Simulation summary

- ZnIn2S4 (space group Pc), gap: HSE06, wavelength: 589, thickness: 500: an independent-particle absorption spectrum (r2SCAN+rVV10, shifted to HSE06's gap) computed absorption onset offset E_onset − E_g 0.07 eV, index of refraction n for 589 nm light 2.49, birefringence (λ = 589 nm) 0.032; vs experimental value: ZnIn2S4 (R3m): refractive index = 2.5 (single crystal, at 480 nm, interference fringes at 10 micrometre wavelength)
- MoTeSe (space group P-6m2, no. 187), gap: HSE06, wavelength: 589, thickness: 500: an independent-particle absorption spectrum (r2SCAN+rVV10, shifted to HSE06's gap) computed absorption onset offset E_onset − E_g 0.70 eV, polarization anisotropy of the absorption onset 0.26 eV, abs. coeff. (589 nm) 19.23 per μm, photovoltaic efficiency limit for an absorber thickness of 500 nm 15.0 %, index of refraction n for 589 nm light 4.42, birefringence (λ = 589 nm) 0.748
- LiLaB2O5 (space group C2221), gap: HSE06, wavelength: 589, thickness: 500: an independent-particle absorption spectrum (r2SCAN, shifted to HSE06's gap) computed absorption onset offset E_onset − E_g 0.24 eV, polarization anisotropy of the absorption onset 0.13 eV, abs. coeff. (589 nm) 0.00 per μm, photovoltaic efficiency limit for an absorber thickness of 500 nm 0.0 %, V-number 64.2
- LaCuS2 (space group P2_1/c, no. 14), gap: HSE06, wavelength: 589, thickness: 500: an independent-particle absorption spectrum (r2SCAN, shifted to HSE06's gap) computed absorption onset offset E_onset − E_g 0.08 eV, polarization anisotropy of the absorption onset 0.50 eV, abs. coeff. (589 nm) 0.00 per μm, photovoltaic efficiency limit for an absorber thickness of 500 nm 16.3 %, index of refraction n for 589 nm light 3.07, birefringence (λ = 589 nm) 0.200
- CsPbBiF6 (space group P-1, no. 2), gap: HSE06, wavelength: 589, thickness: 500: an independent-particle absorption spectrum (r2SCAN, shifted to HSE06's gap) computed absorption onset offset E_onset − E_g 0.18 eV, index of refraction n for 589 nm light 1.71, birefringence (λ = 589 nm) 0.010
- scacchite (MnCl2) (space group R-3m), gap: HSE06, wavelength: 589, thickness: 500: an independent-particle absorption spectrum (r2SCAN+U+rVV10, shifted to HSE06's gap) computed absorption onset offset E_onset − E_g 1.12 eV, polarization anisotropy of the absorption onset 0.46 eV, abs. coeff. (589 nm) 0.00 per μm, photovoltaic efficiency limit for an absorber thickness of 500 nm 0.0 %, index of refraction n for 589 nm light 1.85, birefringence (λ = 589 nm) 0.050; vs experimental value: refractive index = 1.622 (powder, at 589 nm, along c, grain immersion in white light)
- iron monoxide (space group C2/c, no. 15), gap: HSE06, wavelength: 589, thickness: 500: an independent-particle absorption spectrum (r2SCAN+U, shifted to HSE06's gap) computed absorption onset offset E_onset − E_g 1.16 eV, polarization anisotropy of the absorption onset 0.28 eV, abs. coeff. (589 nm) 0.00 per μm, photovoltaic efficiency limit for an absorber thickness of 500 nm 1.9 %, index of refraction n for 589 nm light 2.26, birefringence (λ = 589 nm) 0.071; vs experimental value: FeO (cubic, Fm-3m): refractive index = 2.32 (at 589 nm, 298 K)
- indium sesquiselenide (space group Cc, no. 9), gap: G0W0, wavelength: 589, thickness: 500: an independent-particle absorption spectrum (r2SCAN, shifted to G0W0's gap) computed absorption onset offset E_onset − E_g 0.11 eV, index of refraction n for 589 nm light 2.82, birefringence (λ = 589 nm) 0.090
- CaGe2Cl4 (space group P-3m1, no. 164), gap: HSE06, wavelength: 589, thickness: 500: an independent-particle absorption spectrum (r2SCAN+rVV10, shifted to HSE06's gap) computed absorption onset offset E_onset − E_g 0.00 eV, polarization anisotropy of the absorption onset 3.27 eV, abs. coeff. (589 nm) 6.04 per μm, photovoltaic efficiency limit for an absorber thickness of 500 nm 33.4 %, index of refraction n for 589 nm light 2.14, birefringence (λ = 589 nm) 0.223
- lead(IV) fluoride (space group I4_1/amd, no. 141), gap: HSE06, wavelength: 589, thickness: 500: an independent-particle absorption spectrum (r2SCAN+rVV10, shifted to HSE06's gap) computed absorption onset offset E_onset − E_g 0.05 eV, polarization anisotropy of the absorption onset 0.36 eV, abs. coeff. (589 nm) 0.00 per μm, photovoltaic efficiency limit for an absorber thickness of 500 nm 0.9 %, V-number 23.4
- BaCdS2 (space group Pnma, no. 62), gap: G0W0, wavelength: 589, thickness: 500: an independent-particle absorption spectrum (r2SCAN+rVV10, shifted to G0W0's gap) computed absorption onset offset E_onset − E_g 0.20 eV, index of refraction n for 589 nm light 2.39, birefringence (λ = 589 nm) 0.018
- ZrVF6 (space group Fm-3m, no. 225), gap: HSE06, wavelength: 589, thickness: 500: an independent-particle absorption spectrum (r2SCAN+U, shifted to HSE06's gap) computed absorption onset offset E_onset − E_g 0.17 eV, polarization anisotropy of the absorption onset 0.02 eV, abs. coeff. (589 nm) 0.00 per μm, photovoltaic efficiency limit for an absorber thickness of 500 nm 1.2 %, index of refraction n for 589 nm light 1.58, birefringence (λ = 589 nm) 0.004
- KCuSe (space group P6_3/mmc, no. 194), gap: HSE06, wavelength: 808, thickness: 500: an independent-particle absorption spectrum (r2SCAN, shifted to HSE06's gap) computed absorption onset offset E_onset − E_g 0.00 eV, index of refraction n for 808 nm light 2.63, birefringence (λ = 808 nm) 0.812
- boron orthophosphate (space group P-43n, no. 218), gap: G0W0, wavelength: 157, thickness: 500: an independent-particle absorption spectrum (r2SCAN, shifted to G0W0's gap) computed absorption onset offset E_onset − E_g 1.20 eV, index of refraction n for 157 nm light 1.54, birefringence (λ = 157 nm) 0.000; vs experimental value: BPO4 (I-4): size of the birefringence = 0.0056 (at 589 nm); BPO4 (quartz type, P3121): refractive index = 1.642 (at 589 nm)
- MgCr2O4 (space group Fd-3m), gap: HSE06, wavelength: 589, thickness: 500: an independent-particle absorption spectrum (r2SCAN+U, shifted to HSE06's gap) computed absorption onset offset E_onset − E_g 0.36 eV, polarization anisotropy of the absorption onset 0.11 eV, abs. coeff. (589 nm) 0.00 per μm, photovoltaic efficiency limit for an absorber thickness of 500 nm 0.0 %, index of refraction n for 589 nm light 2.02, birefringence (λ = 589 nm) 0.003; vs experimental value: refractive index = 2 (picrochromite, cubic, at 589 nm)
- NaAgHgO2 (space group Cc, no. 9), gap: HSE06, wavelength: 589, thickness: 500: an independent-particle absorption spectrum (r2SCAN+rVV10, shifted to HSE06's gap) computed absorption onset offset E_onset − E_g 0.46 eV, polarization anisotropy of the absorption onset 0.01 eV, abs. coeff. (589 nm) 5.58 per μm, photovoltaic efficiency limit for an absorber thickness of 500 nm 17.9 %